Calculated properties

| crystal | space group | system | functional | remark | result | experiment |
|---|---|---|---|---|---|---|
| zinc-blende CdTe | F-43m | -0.8% uniaxial strain along [110] | bond-order (force field) | - | average volume per atom 34.0 Å³ per atom | unstrained CdTe (F-43m): volume 34.01 Å³/atom (diffraction) |
| ScGaZnO4 | R3m | biaxial ε_∥ = +1.5%, (0001) plane | DFT (PBEsol) | - | energy difference ΔE with respect to the unstrained lattice 4.431 meV atom⁻¹; average in-plane normal stress (+ tensile, − compressive) 4.106 GPa | - |
| Zr2Pt2GaSb | I-42d | - | PET-OMat-S (machine-learned potential) | without LO-TO splitting | highest optical phonon frequency at Γ 229 cm⁻¹ | - |
| CdIn2GeSb2As2 | Fmm2 | - | SG4 | - | formation energy per atom 0.01 eV atom⁻¹ | - |
| Pt8NiAu | P4/m | - | MACE-MPA-0 (machine-learned potential) | - | speed of sound (shear waves, polycrystal) 1.682 km s⁻¹; Debye temperature derived from elastic moduli 227.1 K | - |
| Sn2PbSi | C2/m | - | DFT (r2SCAN) | - | electronic DOS in a window of about ±0.4 eV centered on the Fermi energy 0.180 states/eV per atom; maximum zone-centre vibrational frequency of the computational cell 316.3 cm⁻¹ | - |
| Sc2GaAl3 | R-3m | - | DFT (r2SCAN) | - | bulk resistivity at room temperature 17.8 μΩ cm | - |
| AgPtSb | F-43m | - | DFT (PBEsol) | - | bulk elastic modulus 120 GPa | - |
| Cu3N | Pm-3m | +0.75% biaxial strain in the (001) plane | DFT (PBEsol) | doubtful: the gap is so narrow that the bands may be crossed or inverted | theoretical smallest direct gap 0.571 eV | Cu3N (Pm-3m): smallest direct gap 2.15 eV (film, deposited in pure N2 at 5.0 Pa, Tauc plot) |
| Li8Al | I4/mmm | - | DFT (r2SCAN) | - | lowest optical phonon frequency at Γ (imaginary shown as negative) 185.5 cm⁻¹ | - |
| PtAg5 | P-62m | - | DFT (PBEsol) | - | lowest optical phonon frequency at Γ (imaginary shown as negative) 71.59 cm⁻¹; phonon-limited in-plane resistivity ρ_ab at room temperature 2.582 μΩ cm; ρ_c (phonon-limited, 300 K) 2.967 μΩ cm; electron-phonon coupling constant λ 0.116; mean free path of electrons at room temperature 40.35 nm | - |
| VNi6Bi | P4/mmm | under biaxial strain of -3% in the (001) plane, other dimensions fixed | rSCAN | doubtful: the average over energy may be far from the value at the Fermi level itself, and can even change the other way | electronic DOS in a window of about ±0.2 eV centered on the Fermi energy 0.697 states/eV per atom | - |
| NaAl2S3I | Cm | -1.5% biaxial strain in the (001) plane | hybrid DFT (HSE06) | - | theoretical smallest direct gap 3.523 eV | - |
| BaSrAl4S4Se4 | C222 | - | DFT (PBEsol) | - | average volume per atom 25.5 Å³ per atom | - |
| Ba2SH2 | P-3m1 | - | DFT (PBEsol) | without LO-TO splitting | highest optical phonon frequency at Γ 745 cm⁻¹ | - |
| Cu2GaAlOSe3 | P1 | - | r2SCAN+D3(BJ)-ATM | - | average electron effective mass 0.15 m_0 | - |
| AgInAt4 | I-4 | - | hybrid DFT (HSE06) | doubtful: it includes the strain energy of another functional's geometry | formation energy per atom -0.81 eV atom⁻¹ | - |
| Na2BaP2 | I4/mmm | - | PET-OMAD-S (machine-learned potential) | - | lowest optical phonon frequency at Γ (imaginary shown as negative) 94.85 cm⁻¹ | - |
| Cd3NCl2I | Pm | - | rVV10 | - | formation energy per atom -0.56 eV atom⁻¹ | - |
| Sr2F2ClBr | P4mm | - | DFT (r2SCAN) | - | theoretical smallest direct gap 6.146 eV | - |
| SrCd2SnSi | I4mm | - | hybrid DFT (HSE06) | doubtful | electronic DOS in a window of about ±0.2 eV centered on the Fermi energy 0.190 states/eV per atom | - |
| delafossite ScCuO2 | R-3m | - | rigid-ion Morse (force field) | without LO-TO splitting | highest optical phonon frequency at Γ 823 cm⁻¹ | - |
| anticotunnite lithium oxide | - | - | DFT (r2SCAN) | - | average volume per atom 7.6 Å³ per atom | Li2O (Fm-3m): volume 8.23 Å³/atom (diffraction) |
| ZrSnPtS6 | P3m1 | - | rVV10 | - | average volume per atom 21.9 Å³ per atom | - |
| La2CuGa | Pmm2 | - | DFT (PBEsol) | - | bulk elastic modulus 54 GPa | - |
| Mg2SeTe | P3m1 | biaxial ε_∥ = -1%, (0001) plane | DFT (PBEsol) | - | energy difference ΔE with respect to the unstrained lattice 1.233 meV atom⁻¹; average in-plane normal stress (+ tensile, − compressive) -0.665 GPa | - |
| IrGa2 | Fm-3m | - | DFT (PBEsol) | - | bulk elastic modulus 152 GPa | - |
| LaLuNiCu | Amm2 | - | hybrid DFT (HSE06) | doubtful: it includes the strain energy of another functional's geometry | formation energy per atom -0.27 eV atom⁻¹ | - |
| Sc4TiVCo6 | C2/m | - | r2SCAN+rVV10 | doubtful | average volume per atom 14.4 Å³ per atom | - |
| Pb4SiGe3 | R3m | - | DFT-LDA | - | formation energy per atom 0.32 eV atom⁻¹ | - |
| Hg7Sn | Fm-3m | - | HSE12 | - | theoretical band gap 0.00 eV | - |
| Cs2HfBrI5 | I4mm | - | PET-MAD-S 1.6 (machine-learned potential) | - | formation energy per atom -1.70 eV atom⁻¹ | - |